First-principles data

Task: estimate the PET-MAD-S 1.6 (machine-learned potential) result for ordered Hf0.25Zr0.75O2 (P-4m2, tetragonal) (-1% uniaxial strain along [001]).
Answer: volume 11.2 Å³ per atom

Task: estimate the PBEsol result for 2H-CuGaO2 (P63/mmc, hexagonal) (+3% biaxial strain in the (0001) plane).
Answer: lowest optical-branch frequency at the BZ center (negative for an imaginary mode) 50.79 cm-1

Task: estimate the GFN1-xTB (tight binding) result for ordered GaP0.6As0.4 (R3m, rhombohedral).
Answer: bulk elastic modulus 64 GPa

Task: estimate the PBEsol result for a sheet of HfS3 (on the lattice of TiS3).
Answer: average nearest-neighbor distance ⟨d_NN⟩ 2.319 Å, thickness d from the bottommost to the topmost atom 6.012 Å and mean distance d_avg of the 8 nearest atoms from the Hf site 2.562 Å

Task: estimate the HSE06@PBE result for AlGaN3Y (Cm, monoclinic).
Answer: calculated minimum direct energy gap 3.834 eV

Task: estimate the PET-OMat-S (machine-learned potential) result for BrFe2Sb (R-3m, rhombohedral).
Answer: lowest optical-branch frequency at the BZ center (negative for an imaginary mode) -86.23 cm-1

Q: What does SevenNet-0 (machine-learned potential) give for ordered Sn1.5Si1.5N4 (C2, monoclinic)?
A: The E_form is -0.34 eV atom⁻¹.

Q: What does PET-OMat-S (machine-learned potential) give for Pt2Sr (Fd-3m, cubic) (remark: without LO-TO splitting)?
A: The highest-frequency Γ mode without LO–TO splitting is 180 cm-1.

Task: estimate the r²SCAN+D3(BJ) result for HgMgS3Zn (P3m1, trigonal) (-2.4% biaxial strain in the (0001) plane).
Answer: calculated minimum direct energy gap 1.393 eV

Q: What does PBE give for hcp Ca (P63/mmc) (started as hcp)?
A: The volume is 41.0 Å³ per atom.
In experiments on Ca (Fm-3m), the volume is 43.63 Å³/atom (299 K, diffraction).

Task: estimate the PET-OMat-S (machine-learned potential) result for ordered CoGe0.125Si0.875 (Pm, monoclinic).
Answer: E_form -0.47 eV atom⁻¹

Q: What does PBE give for spinel N4Si3?
A: The ρ is 3.942 g/cm^3, the average nearest-neighbor distance ⟨d_NN⟩ is 1.817 Å, the a is 7.790 Å and the shortest distance between silicon and a neighbouring atom is 1.787 Å.
As measured, it has a density of 4.012 g/cm³ (γ (cubic spinel), polycrystal) and a = 7.8 Å (γ, powder, X-ray diffraction).

Task: estimate the AM05 result for NiSi2 (I4/mmm, tetragonal).
Answer: calculated band-gap energy 0.00 eV

Q: What does PBEsol give for a sheet of VHf2S6?
A: The calculated band-gap energy is 0.00 eV.

Q: What does PBEsol give for Ba2BiO6Ta (R-3, rhombohedral) (+3% biaxial strain in the (10-10) plane)?
A: The volume is 16.1 Å³ per atom.

Q: What does revPBE give for AlMnO6Sr2 (P4/mmm, tetragonal)?
A: The net magnetic moment μ is 0.23 μB/atom.